Computed values

We ran PET-OMAD-S (machine-learned potential) on TaN [No. 109] and found that its VRH shear modulus G is 193.5 GPa, its E_VRH is 480.6 GPa, its C11 is 607.2 GPa, its C12 is 180.1 GPa, its C13 is 160.0 GPa and its C33 is 579.1 GPa. Experimentally, TaN (hcp) has a Young's modulus of 575.6 GPa.
When CsO3Cl [No. 160] (on the lattice of RbO3Cl) is calculated with LDA, the m_e* is 1.30 m_0.
We ran PBEsol on hcp Mg [P63/mmc] and found that its phonon-limited basal-plane resistivity at room temperature is 3.999 μΩ cm, its c-axis electron-phonon resistivity at room temperature is 3.508 μΩ cm, its electron-phonon coupling parameter is 0.242 and its electronic mean free path ℓ at room temperature is 26.28 nm. Experimentally, Mg (P63/mmc) has a resistivity of 4.5 μΩ cm (hcp, in the basal plane, 293 K), a resistivity of 3.94 μΩ cm (single crystal, along c, 300 K) and an electron–phonon coupling constant of 0.35 (empirical, from tunnelling, Tc and specific heat).
When Ba [Im-3m] (at 4.5 GPa) is calculated with LDA (remark: doubtful), the density of states within about 0.2 eV of the Fermi energy is 0.952 states/eV per atom.
When Sr3SnTe4 [No. 221] is calculated with LDA (remark: doubtful: the cell and its end members may not have kept one structure), the enthalpy of mixing ΔH_mix from the Fm-3m end members SnTe and SrTe is 32.91 meV atom⁻¹.
When face-centered cubic Ir (+1.2% uniaxial strain along [001]) is calculated with PET-MAD-S 1.6 (machine-learned potential), the strain energy E_s is 2.330 meV atom⁻¹ and the longitudinal stress in uniaxial tension (+) or compression (−) is 4.452 GPa.
When rutile SnO2 [P42/mnm] (-3% biaxial strain in the (001) plane) is calculated with rigid-ion Morse (force field), the lowest ω_opt(Γ) (< 0 if imaginary) is 134.8 cm-1.
We ran PBEsol on antifluorite Na2O (-2% uniaxial strain along [001]) (remark: without LO-TO splitting) and found that its maximum zone-center phonon frequency (no LO-TO splitting) is 291 cm-1.
We ran LDA on α-KHF2 [I4/mcm] (at 16 GPa) and found that its cell volume per atom is 10 Å^3/atom. Measurements on KHF2 (I4/mcm) at ambient pressure find a volume of 13.68 Å³/atom (diffraction).
When VTiC [No. 160] is calculated with rev-vdW-DF2, the cell volume per atom is 12 Å^3/atom.
When ordered Sc0.5Al0.5N [No. 156] is calculated with PET-OMAD-S (machine-learned potential) (remark: without LO-TO splitting), the maximum zone-center phonon frequency (no LO-TO splitting) is 665 cm-1.
When LiRhAl2 [Fm-3m] is calculated with PET-OMAD-S (machine-learned potential), the cell volume per atom is 13 Å^3/atom. In experiments on LiRhAl2 (Fm-3m), the volume is 13.35 Å³/atom (diffraction).
When ordered Nb0.5Ta0.5 [No. 221] is calculated with LDA (remark: without LO-TO splitting), the maximum zone-center phonon frequency (no LO-TO splitting) is 199 cm-1.
When cubic BAs [F-43m] is calculated with WC, the calculated E_g (direct) is 3.259 eV. Experiment gives BAs (F-43m) a smallest direct gap of 4.12 eV (298 K, ellipsometry).
When K2CaC2O6 [No. 166] is calculated with r2SCAN+D3(BJ), the calculated E_g (direct) is 5.135 eV.
When Al2GaN3 [No. 164] is calculated with r2SCAN, the m_e* is 0.36 m_0.
When TiMoN [No. 156] is calculated with PW91, the density of states within about 0.2 eV of the Fermi energy is 0.404 states/eV per atom and the Fermi velocity averaged over the Fermi surface is 4.897 10⁵ m/s.
When wurtzite InN [P63mc] (-2.4% biaxial strain in the (0001) plane) is calculated with PET-OMat-S (machine-learned potential), the strain energy E_s is 14.27 meV atom⁻¹ and the average of the two in-plane principal stresses (tension taken as positive) is -6.137 GPa.
We ran rSCAN on KH [No. 225] (on the lattice of RbH) (remark: doubtful) and found that its hole effective mass (harmonic mean over directions) is 1.621 m_0.
When L12 ScGa3 (on the lattice of ScAl3) is calculated with PBEsol (remark: doubtful), the Fermi velocity averaged over the Fermi surface is 6.245 10⁵ m/s.
When CuAl3 [R-3m] is calculated with PBEsol, the calculated E_g is 0.0 eV.
When 2H-SnS2 (-0.5% biaxial strain in the (0001) plane) is calculated with PBE+D3(BJ), the cell volume per atom is 22 Å^3/atom.
When cubic diamond (C) (-1.6% biaxial strain in the (001) plane) is calculated with PET-OMAD-S (machine-learned potential), the directionally averaged lattice thermal conductivity κ_L at room temperature is 2325 W/mK, the 300 K lattice thermal conductivity (LTC) transverse to the c axis is 2316 W/mK, the phonon thermal conductivity along the c-axis at room temperature is 2344 W/mK and the Tr(κ_L)/3 at room temperature with zero isotopic mass variance is 3070 W/mK. In experiments on unstrained C (Fd-3m), the thermal conductivity is 2400 W/(m K) (single crystal, 295 K). In experiments on unstrained C (diamond, Fd-3m), the thermal conductivity is 2000 W/(m K) and the thermal conductivity is 2000 W/(m K) (type I).
We ran PBEsol on K2SrC2O6 [No. 166] and found that its VRH shear modulus G is 20.15 GPa, its E_VRH is 52.84 GPa, its C11 is 99.86 GPa, its C12 is 36.15 GPa and its C13 is 29.20 GPa.